1. rhombohedral PtPdNi$_2$ in R$\bar{3}$m, No. 166, (11$\bar{2}$0) surface plane, t$_{film}$ = 5.3 Å: r2SCAN E$_{surf}$ 2.04 J m-2
2. trigonal Sn$_4$Si$_3$Ge$_5$ in P3m1, No. 156, neutral germanium monovacancy (V$_\text{Ge}$) (next to 3 Si and 1 Sn), 36-atom host supercell: r2SCAN average displacement of first-nearest-neighbor atoms away from the defect site -0.513 Å, largest displacement of a host atom 2.213 Å
3. monoclinic Sr$_3$Zn$_6$Al$_3$Si$_2$Ge in C2, No. 5: r2SCAN mean Si–neighbor distance (5 nearest neighbors) 2.577 Å, mean Ge–neighbor distance (5 nearest neighbors) 2.625 Å
4. monoclinic MgIrP in P2$_1$/c, No. 14, (010) surface plane, t$_{film}$ = 10.3 Å: PBEsol workfunction 4.43 eV
5. cubic MgRuRhSi in F$\bar{4}$3m, No. 216, germanium substituting for silicon (Ge$_\text{Si}$), 1 in every 8 substituted: HSE06 density of states N(E) averaged over approximately E$_F$ ± 0.4 eV 0.225 states/eV per atom
6. cubic Ti$_6$InGaSe in F$\bar{4}$3m, No. 216: vdW-DF-cx (remark: doubtful: it includes the strain energy of another functional's geometry) formation energy from the elements -0.33 eV/atom
7. monoclinic InAuNiSn in C2/m, No. 12, (010) surface plane, t$_{film}$ = 4.1 Å: r2SCAN workfunction 4.44 eV
8. monoclinic Rb$_3$NbSeSTe$_2$ in Cm, No. 8: HSE06 calculated E$_g$ 2.19 eV
9. tetragonal Ca$_2$Pt$_3$AlGe$_4$ in P$\bar{4}$m2, No. 115, neutral platinum monovacancy (V$_\text{Pt}$) (5-fold site), pure-element reservoirs, 30-atom supercell: PBEsol formation enthalpy 1.75 eV
10. cubic Pd$_5$Cu$_5$B$_2$ in F$\bar{4}$3m, No. 216, carbon substituting for boron (C$_\text{B}$), 1 in every 4 substituted: HSE06 density of states N(E) averaged over approximately E$_F$ ± 0.4 eV 0.219 states/eV per atom
11. tetragonal BaMn$_2$PAs in I4mm, No. 107: r2SCAN unit-cell edge length a 3.836 Å, unit-cell parameter c 13.46 Å
12. YAuIn in P31m, neutral Au-on-In antisite, 27-atom cell: LDA density of states N(E) averaged over approximately E$_F$ ± 0.4 eV 0.506 states/eV per atom
13. 1T-zirconium(IV) telluride in P$\bar{3}$m1, No. 164, magnesium substituting for zirconium (Mg$_\text{Zr}$), 1 in every 9 substituted: OFR2 (remark: doubtful: it includes the strain energy of another functional's geometry) substitutional energy 1.96 eV
14. tetragonal zircon BiVO4 in I41/amd, P substituting for V, 12.5% P: HSE06 unit-cell edge length a 7.304 Å, unit-cell parameter c 6.380 Å, mean dopant–neighbour distance over the 4 closest atoms 1.547 Å, change in average atomic volume -0.641 %
15. HfNbN2 in P-6m2, P substituting for N (next to 3 Hf and 3 Nb), 1 in 24: HSE06 density of states N(E) averaged over approximately E$_F$ ± 0.4 eV 0.221 states/eV per atom
16. α-ruthenium tetraphosphide, (010) surface plane, t$_{film}$ = 9.3 Å: r2SCAN E$_{vac}$ − E$_{CBM}$ 4.86 eV
17. monoclinic ordered Mg$_{0.125}$Zn$_{0.875}$O in Cm, No. 8, neutral zinc monovacancy (V$_\text{Zn}$) (site 6 of 7), 32-atom host supercell: RS-DDH (remark: doubtful: the moment doesn't fit the electron count, so bands are partly filled on this k-mesh) calculated largest energy gap near the Fermi level 1.522 eV, calculated HOMO-LUMO energy gap ΔE$_{HL}$ 0.000 eV, total spin magnetic moment of the cell 1 Bohr magnetons, largest local spin magnetic moment μ$_{spin}$ 0.493 Bohr magnetons
18. monoclinic ScCuSSe in C2/m, No. 12, (100) surface plane, t$_{film}$ = 12.4 Å: r2SCAN VBM depth below vacuum 4.88 eV
19. orthorhombic Ca$_2$IrPt$_3$Si$_4$ in C222, No. 21, titanium substituting for calcium (Ti$_\text{Ca}$), 1 in every 6 substituted: HSE06 substitutional energy 1.33 eV
20. cubic MgScRh$_4$ in F$\bar{4}$3m, No. 216: r2SCAN density of states N(E) averaged over approximately E$_F$ ± 0.4 eV 0.782 states/eV per atom
21. monoclinic Sb$_4$O$_5$Br$_2$ in P2$_1$/c, No. 14: DD-PBE0 calculated largest energy gap near the Fermi level 3.639 eV, calculated HOMO-LUMO energy gap ΔE$_{HL}$ 3.639 eV; vs experiment: band gap 3.4 eV (powder, UV-vis absorption edge)
22. orthorhombic PtAg$_3$Cu$_4$ in Pmm2, No. 25, palladium substituting for copper (Pd$_\text{Cu}$) (site 1 of 4), dopant: Pd, 12.5%: r2SCAN density of states N(E) averaged over approximately E$_F$ ± 0.4 eV 0.309 states/eV per atom
23. orthorhombic MgInBr$_3$ in Pnma, No. 62, (001) surface plane, t$_{film}$ = 15.1 Å: LDA calculated E$_g$ 1.99 eV
24. TiPdSi in Pnma, (110) surface, 9.7 Å film: r2SCAN E$_{surf}$ 2.21 J m-2